{"formula": "orthorhombic MgAgZn2S4", "sg": "Ama2", "xc": "rev-vdW-DF2", "remark": "doubtful: it includes the strain energy of another functional's geometry", "ΔEf [eV/atom]": -0.78}
{"formula": "triclinic C16H15", "sg": "P-1", "case": "at 1.5 GPa", "xc": "HSE06+D3(BJ)", "remark": "doubtful: the cell isn't fully relaxed", "volume per atom [Å³ per atom]": 7.8}
{"formula": "orthorhombic SiSeS", "sg": "Pbcm", "case": "Pbcm order with 67% unlike pairs", "xc": "LDA", "calculated direct gap Eg,dir [eV]": 2.476}
{"formula": "monoclinic Na2ScAsSe2S2", "sg": "P2/m", "xc": "HSE06", "calculated band gap Eg [eV]": 1.77}
{"formula": "monoclinic Zn3Pb5Se4Te4", "sg": "Cm", "xc": "LDA", "hole effective mass mh* harmonically averaged over directions [m_0]": 0.503}
{"formula": "cubic perovskite BaTiO3", "xc": "GGA-PBEsol", "Voigt–Reuss–Hill shear modulus [GPa]": 116.7, "aggregate Young's modulus Y (VRH) [GPa]": 287.9, "elastic stiffness coefficient c11 [GPa]": 319.3, "elastic stiffness coefficient c12 [GPa]": 110.8, "elastic stiffness coefficient c44 [GPa]": 125.8, "experiment": "Young's modulus = 120 GPa (cubic, ceramic, above Tc), C11 = 214 GPa (cubic), C12 = 140 GPa (cubic), C44 = 119 GPa (cubic); BaTiO3 (tetragonal, P4mm): shear modulus = 67 GPa (293 K, polycrystal average from single-crystal data)"}
{"formula": "rhombohedral NaLuSe2", "sg": "R-3m", "xc": "HSEsol", "volume per atom [Å³ per atom]": 24.1}
{"formula": "tetragonal MgHg2Be2S5", "sg": "I-4m2", "xc": "HSE06", "volume per atom [Å³ per atom]": 20.1}
{"formula": "tetragonal CsAgCdS2", "sg": "I-4m2", "xc": "GGA-PBEsol", "hole effective mass mh* harmonically averaged over directions [m_0]": 0.595, "Voigt–Reuss–Hill shear modulus [GPa]": 15.69, "aggregate Young's modulus Y (VRH) [GPa]": 40.38, "elastic stiffness coefficient c11 [GPa]": 70.32, "elastic stiffness coefficient c12 [GPa]": 16.41}
{"formula": "tetragonal CTe2", "sg": "P42/mnm", "xc": "vdW-DF-cx", "hole effective mass mh* harmonically averaged over directions [m_0]": 0.405}
{"formula": "rhombohedral TiV3Te8", "sg": "R-3m", "case": "spins up-up-down", "xc": "r²SCAN+D3(BJ)", "calculated band gap Eg [eV]": 0.00}
{"formula": "trigonal VTi3S4Te4", "sg": "P3m1", "case": "on the lattice of VSn3S4Te4", "xc": "PBEsol+DMFT", "maximum PM-phase persistent d-shell moment [μB]": 1.681, "largest instantaneous d-shell magnetic moment [μB]": 2.454, "quasi-particle mass in units of the bare band mass": 2.436}
{"formula": "orthorhombic Ga3Al2AsNP3", "sg": "C2221", "case": "+1% biaxial strain in the (001) plane", "xc": "PET-MAD-S 1.6 (machine-learned potential)", "volume per atom [Å³ per atom]": 18.6}
{"formula": "monoclinic C4H10Cl2N6O4Zn", "sg": "P21/c", "xc": "GGA-PBEsol", "calculated direct gap Eg,dir [eV]": 4.663}
{"formula": "monoclinic ZrTi2GeO8", "sg": "Cm", "case": "at 5 GPa", "xc": "GLLB-SC", "calculated band gap Eg [eV]": 4.75}
{"formula": "tetragonal CS2", "sg": "P42/mnm", "case": "at 0.5 GPa", "xc": "r²SCAN+D3(BJ)", "lattice constant a [Å]": 5.116, "c-axis length [Å]": 5.737, "density ρ [g/cm^3]": 1.684, "mean NN distance [Å]": 1.550, "experiment": "CS2 (phase not stated) at ambient pressure: density = 1.5539 g/cm³ (157.5 K)"}
{"formula": "ReSeTe", "sg": "P-1", "xc": "rev-vdW-DF2", "volume per atom [Å³ per atom]": 23.6}
{"formula": "trigonal AuAg5Sn6", "sg": "P-3m1", "xc": "r²SCAN", "ΔEf [eV/atom]": 0.04}
{"formula": "tetragonal Y2TiIrSi2", "sg": "P-4m2", "xc": "HSE06", "net magnetic moment μ [μ_B/atom]": 0.24}
{"formula": "cubic CuInSn", "sg": "F-43m", "xc": "MS-PBEl", "ΔEf [eV/atom]": -0.05}
{"formula": "monoclinic Pt2NiCu3", "sg": "C2/m", "xc": "EAM (force field)", "remark": "without LO-TO splitting", "maximum zone-center phonon frequency (no LO-TO splitting) [1/cm]": 275}
{"formula": "cubic SnFe3", "sg": "Pm-3m", "xc": "OFR2", "net magnetic moment μ [μ_B/atom]": 1.77, "experiment": "SnFe3 (P63/mmc): net moment = 1.7 μB/atom (at 2 K, by SQUID magnetometry, on a single crystal)"}
{"formula": "rhombohedral Sc3GaAl3N7", "sg": "R3m", "case": "+1% uniaxial strain along [1-100]", "xc": "GGA-PBEsol", "remark": "doubtful", "effective mass of electrons [m_0]": 0.43}
{"formula": "Ca2AlCrF10", "sg": "P-1", "xc": "GGA-PBEsol", "maximum spin magnetic moment on a single atom [μB]": 2.785}